{"formula": "beta-cristobalite SiO2", "sg": "I-42d", "case": "under biaxial strain of +1% in the (001) plane", "xc": "GGA-PBEsol", "orientationally averaged effective hole mass (harmonic average) [m0]": 2.819, "ΔE vs. the undeformed cell [meV/atom]": 0.225, "direction-averaged in-plane stress σip (positive for tension) [GPa]": 0.393}
{"formula": "ordered Ge0.75Sn0.25", "sg": "P-4m2", "xc": "r²SCAN", "density [g cm⁻³]": 5.420, "mean nearest-neighbor separation [angstrom]": 2.530, "length of lattice vector a [angstrom]": 4.171, "unit-cell parameter c [angstrom]": 5.928, "average Sn-site bond length (4 nearest neighbors) [angstrom]": 2.620}
{"formula": "rock-salt TiC", "sg": "Fm-3m", "case": "-1.5% [111] uniaxial strain", "xc": "GFN1-xTB (tight binding)", "mean atomic volume [Å³/atom]": 9.7, "expt.": "unstrained TiC (Fm-3m): volume 10.13 Å³/atom (diffraction)"}
{"formula": "rock-salt RbCl", "sg": "Fm-3m", "case": "at 2 GPa", "xc": "GGA-PBEsol", "bulk modulus B0 [GPa]": 26, "expt.": "RbCl (NaCl structure, Fm-3m) at ambient pressure: bulk modulus 15.8 GPa"}
{"formula": "Sc4Bi3Sb", "sg": "Pm-3m", "xc": "GGA-PBEsol", "Hill shear modulus [GPa]": 33.18, "aggregate Young's modulus Y (VRH) [GPa]": 85.18, "max. Γ phonon freq. (computed cell) [cm^-1]": 202.2, "energy of mixing ΔE_mix (reference states: ScSb and ScBi, both in space group Fm-3m) [meV/atom]": 3.900, "isotropic Poisson ratio (VRH)": 0.283, "longitudinal wave velocity of the polycrystalline aggregate [km/s]": 3.834}
{"formula": "BaGaGeH", "sg": "P3m1", "xc": "PBEsol on HSE06 bands with spin–orbit coupling", "directionally averaged electron mobility at 300 K [cm² V⁻¹ s⁻¹]": 313.6, "electron mobility perpendicular to the c axis at 300 K [cm² V⁻¹ s⁻¹]": 423.7, "μe,∥c (300 K) [cm² V⁻¹ s⁻¹]": 93.42, "hole mobility μh at 300 K (averaged over directions) [cm² V⁻¹ s⁻¹]": 262.9, "basal-plane μp at 300 K [cm² V⁻¹ s⁻¹]": 327.5, "300 K hole mobility along the crystallographic c axis [cm² V⁻¹ s⁻¹]": 133.7}
{"formula": "Au2AgIn", "sg": "P3m1", "xc": "GGA-PBEsol", "length of lattice vector a [angstrom]": 3.040, "unit-cell parameter c [angstrom]": 9.112, "density [g cm⁻³]": 14.04, "mean nearest-neighbor separation [angstrom]": 2.857}
{"formula": "MoW3", "sg": "Fm-3m", "xc": "GGA-PBEsol", "density [g cm⁻³]": 17.20, "mean nearest-neighbor separation [angstrom]": 2.728, "length of lattice vector a [angstrom]": 6.300, "mean interatomic distance between molybdenum and its 8 nearest neighbouring atoms [angstrom]": 2.728, "mean interatomic distance between tungsten and its 8 nearest neighbouring atoms [angstrom]": 2.728}